Simulation summary

layered perovskite Sr2MoO4 (space group I4/mmm), +2.4% uniaxial strain along [110], other dimensions held by PBEsol → mean distance to the nearest neighbour 2.127 Å, shortest distance from Mo to its first shell of neighbours 1.961 Å, longest distance from Mo to its first shell of neighbours 2.092 Å
Bi-IV (space group Cmce), +0.5% biaxial strain in the (100) plane by PET-OMAD-S (machine-learned potential) → volume 30.9 Å³ per atom [lab value: unstrained Bi (R-3m): volume = 35.07 Å³/atom (78 K, diffraction)]